* Pb2AlNbO6 (space group Fm-3m): OFR2 E_f -2.3 eV/atom
* BaGa (space group R-3m), uniaxially strained by +3% along [11-20]: DFT (r2SCAN) strain-induced change in total energy 5.468 meV per atom, uniaxial stress σ (positive in tension) 1.508 GPa
* LiNbO3-type MgTiO3 (space group R3c), +1% uniaxial strain along [11-20]: DD-r2SCANH calculated smallest valence-to-conduction band gap at the same k-point 6.022 eV; vs experiment: unstrained MgTiO3 (geikielite, R-3): band gap = 3.7 eV
* Ta2GaC MAX phase (space group P63/mmc), -1.2% uniaxial strain along [1-100]: hybrid DFT (HSE06) minimum optical phonon frequency ω_min at the Γ point (imaginary modes negative) 63.72 cm^-1
* CdGa4P4Se (space group R3m), +0.5% uniaxial strain along [0001]: r2SCAN+SOC volume 22 Å³ per atom
* Rh3Sn (space group I4/mmm), -3% biaxial strain in the (100) plane: hybrid DFT (HSE06) volume 14 Å³ per atom
* lutetium orthoniobate (space group F-43m): hybrid DFT (HSE06) electron band mass 0.75 m0
* PdSnF6 (space group R-3), -0.75% equibiaxial strain in (0001): DFT (PBEsol) density of electronic states g(E) within roughly 0.2 eV on either side of the Fermi level 0.676 states/eV per atom, strain-induced change in total energy 0.099 meV per atom, mean in-plane normal stress in the tension-positive convention -0.072 GPa
* Mo4S7Se (space group Cm): optPBE-vdW E_f -1.0 eV/atom
* SnZn4Se5 (space group Imm2), -0.5% biaxial strain in the (001) plane: DFT (r2SCAN) distance from zinc to the furthest atom in its first coordination sphere 2.579 angstrom, strain along the (001) plane normal 0.701 %
* CsRbTe (space group P4/nmm), -3% equibiaxial strain in (001): PBEsol+D3(BJ)-ATM static dielectric constant 6
* AgGaSTe (space group Cc): DFT (r2SCAN) volume 26 Å³ per atom
* Zr2CB (space group Pmma): SevenNet-0 (machine-learned potential) minimum optical phonon frequency ω_min at the Γ point (imaginary modes negative) 109.6 cm^-1
* VNiAs (space group P-62m): MS2 calculated band-gap energy 0.0 eV
* MgZn3Te4 (space group P-4m2): evGW@r2SCAN calculated smallest valence-to-conduction band gap at the same k-point 2.945 eV; vs experiment: MgZn3Te4 (alloy, F-43m): band gap = 2.4 eV (UV-vis-NIR transmittance)
* CsYSe2 (space group R3m), constrained to the CsScSe2 lattice: DFT (PBEsol) (remark: without LO-TO splitting) highest optical phonon frequency at Γ 232 cm^-1
* K2CdSnBi2 (space group P3m1): HISS C11 43.44 GPa, C12 19.59 GPa, C13 7.32 GPa, C33 25.62 GPa, C44 0.15 GPa
* calcium trisulfide (space group Aea2): DFT (r2SCAN) volume 22 Å³ per atom
* YAu5 (space group F-43m): hybrid DFT (HSE06) minimum optical phonon frequency ω_min at the Γ point (imaginary modes negative) 17.75 cm^-1
* MoCuAl4 (space group I4/mmm): DFT-LDA minimum optical phonon frequency ω_min at the Γ point (imaginary modes negative) 56.60 cm^-1
* Ga2Al2N3P (space group Cmm2): hybrid DFT (HSE06) E_f -0.7 eV/atom
* RuIr (space group P4/mmm): DFT (PBEsol) lattice parameter a 2.680 angstrom, cell length c 3.804 angstrom, D_calc 17.82 g/cm³, average nearest-neighbor distance ⟨dNN⟩ 2.680 angstrom
* Zr2PdSi2 (space group Immm): DFT (PBEsol) density of electronic states g(E) within roughly 0.2 eV on either side of the Fermi level 0.627 states/eV per atom, Voigt–Reuss–Hill shear modulus 98.61 GPa, Hill-averaged Young's modulus 246.7 GPa, isotropic Poisson ratio (VRH) 0.251, longitudinal sound velocity vl (polycrystalline) 6.560 km/s, transverse elastic wave velocity in the polycrystal 3.784 km/s
* YNiSb (space group P63/mmc), on the lattice of YNiAs: DFT (r2SCAN) average nearest-neighbor distance ⟨dNN⟩ 2.556 angstrom, mean distance d_avg of the 3 nearest atoms from the Sb site 2.320 angstrom
* BaSrPd4Sn4 (space group P-1): DFT (PBEsol) volume 24 Å³ per atom
* L12 Pd3Sn (space group Pm-3m), +1.2% biaxial strain in the (001) plane: PET-OMat-S (machine-learned potential) minimum optical phonon frequency ω_min at the Γ point (imaginary modes negative) 96.37 cm^-1
* Ra2LaSbO6 (space group R-3): SOGGA static dielectric constant 25
* Nb3C2 (space group P4/mbm): hybrid DFT (HSE06) density of electronic states g(E) within roughly 0.4 eV on either side of the Fermi level 0.343 states/eV per atom
* InGaSb2 (space group P3m1): hybrid DFT (HSE06) volume 32 Å³ per atom
* Ba3Mg3Sb2AsH3 (space group R3): DFT (PBEsol) static dielectric constant 16
* Sn2CGe (space group P3m1): DFT (r2SCAN) D_calc 6.083 g/cm³, average nearest-neighbor distance ⟨dNN⟩ 2.341 angstrom, lattice parameter a 3.925 angstrom, cell length c 19.77 angstrom, first-shell ⟨d⟩ at the Sn site 2.372 angstrom
* Rh4S3OCl4 (space group P3m1): DFT (PBEsol) electron band mass 1.19 m0